DFT results

We ran HSE06 on the As_P defect (8-fold site) in orthorhombic Rh4Y2MgP3 [C222, no. 21] (1/9 substitution) (remark: doubtful: it includes the strain energy of another functional's geometry) and found that its substitution energy E_sub is 0.00 eV.
When the F_O defect (site 3 of 3) in triclinic RuLaBa2O6 [P-1, no. 2] (1/24 substitution) is calculated with HISS (remark: not the ground state), the computed highest occupied to lowest unoccupied eigenvalue gap is 2.045 eV, the total spin moment ms of the cell is 11 Bohr magnetons and the largest single-site spin moment (m_max) is 1.972 Bohr magnetons.
When rhombohedral GaPd3Ca2 [R-3m, no. 166] is calculated with r²SCAN, the density of states within about 0.4 eV of the Fermi energy is 0.376 states/eV per atom.
When the Te_Br defect in hexagonal MnFrBr3 [P63/mmc, no. 194] (1/18 substitution) is calculated with LDA+U (remark: not the ground state), the total spin moment ms of the cell is 29 Bohr magnetons and the largest single-site spin moment (m_max) is 4.566 Bohr magnetons.
We ran MACE-MPA-0 (machine-learned potential) on the (10-10) hexagonal Sn2Al3CoY3 surface [P-62m, no. 189] (film 12.4 angstroms in thickness) and found that its specific surface energy is 0.98 J m⁻².
When Pt substituting for Cu in MgTiCu4In2 [P4/mmm] (1 in 16) is calculated with GGA-PBEsol, the density of states within about 0.4 eV of the Fermi energy is 0.355 states/eV per atom.
We ran HISS on the neutral Vac_Y defect in tetragonal Sn3GaPd4Y2 [P-4m2, no. 115] (30-atom supercell) and found that its density of states within about 0.4 eV of the Fermi energy is 0.391 states/eV per atom.
We ran vdW-DF-cx on triclinic Sn3Ge6Si14P [P1, no. 1] (dopants close together) (remark: doubtful: it includes the strain energy of another functional's geometry) and found that its defect pairing energy (negative when pairing is favourable) is 0.697 eV.
When tetragonal Fe4ZrGe2 [P42/mnm, no. 136] is calculated with r²SCAN (remark: doubtful), the formation enthalpy is -0.24 eV atom⁻¹.
When the neutral N_i defect in trigonal CrW3CN3 [P3m1, no. 156] (32-atom supercell) is calculated with vdW-DF-cx, the density of states within about 0.4 eV of the Fermi energy is 0.458 states/eV per atom.
We ran vdW-DF-C09 on rhombohedral YNa2KCl6 [R3, no. 146] and found that its computed Eg is 5.25 eV.
We ran GGA-PBEsol on the Mn_In defect in monoclinic NbInO4 (1/4 substitution) and found that its computed highest occupied to lowest unoccupied eigenvalue gap is 0.184 eV.
We ran r²SCAN on the neutral Zn_Te defect in tetragonal ordered ZnSe0.75Te0.25 [I-42m, no. 121] (32-atom supercell) and found that its mean outward NN displacement Δr around the defect is -0.058 Å and its maximum host-atom displacement Δr_max is 0.061 Å.
Experiment gives RhTiAs (Pnma) a volume of 14.88 Å³/atom (diffraction). When cubic RhTiAs [F-43m, no. 216] is calculated with LDA, the mean atomic volume is 16.2 Å³/atom.
We ran PET-MAD-S 1.6 (machine-learned potential) on HfTi2Mo9 [Immm] and found that its S-wave velocity of the polycrystalline material is 2.905 km s⁻¹ and its Debye characteristic temperature from elastic data is 382.0 K.
When monoclinic Sn2NbS6 [C2/m, no. 12] is calculated with HISS, the density of states within about 0.2 eV of the Fermi energy is 0.171 states/eV per atom.
We ran LDA on the Sn_Y defect in Ru2Y2O7 pyrochlore (1/8 substitution) (remark: doubtful: the cells may be in different spin or electronic states, so their differences needn't come from the stated change) and found that its density of states within about 0.4 eV of the Fermi energy is 0.645 states/eV per atom, its spin polarisation near the Fermi level is -1.19 %, its total spin moment ms of the cell is 0.286 Bohr magnetons and its largest single-site spin moment (m_max) is 0.560 Bohr magnetons.
When monoclinic AlSr2GeAs [P21/m, no. 11] is calculated with r²SCAN, the crystallographic density Dx is 3.896 g/cm3, the mean nearest-neighbour distance is 2.665 Å, the a-axis lattice constant is 7.670 Å, the lattice parameter b is 4.284 Å, the cell length c is 9.509 Å and the ∠(a, c) of the conventional cell is 107.3 °.
When the (1 0 0) tetragonal AlCu3Ni4 surface [I4/mmm, no. 139] (film 3.6 angstroms in thickness) is calculated with N12, the work function φ is 4.54 eV.
We ran GGA-PBEsol on the Y_La defect (15-fold site) in monoclinic Sn5Pd2La4 [C2/m, no. 12] (1/12 substitution) and found that its substitution energy E_sub is 0.24 eV.
When the (11-20) rhombohedral InZnRhSr surface [R3m, no. 160] (film 4.4 angstroms in thickness) is calculated with optPBE-vdW (remark: doubtful: it includes the strain energy of another functional's geometry), the specific surface energy is 0.76 J m⁻².
When rhombohedral CuCo [R-3m, no. 166] is calculated with PBEsol+DMFT, the maximum PM-phase persistent d-shell moment is 0.821 Bohr magnetons and the max. d-shell μ_inst is 1.620 Bohr magnetons.
We ran GGA-PBEsol on the (1 0 0) tetragonal Fe2La3B2N3 surface [I4/mmm, no. 139] (film 5.5 angstroms in thickness) and found that its specific surface energy is 1.82 J m⁻².
When the (1 0 0) monoclinic Ag2Pd6Pt surface [C2/m, no. 12] (film 16.6 angstroms in thickness) is calculated with GGA-PBEsol, the density of states within about 0.2 eV of the Fermi energy is 1.453 states/eV per atom.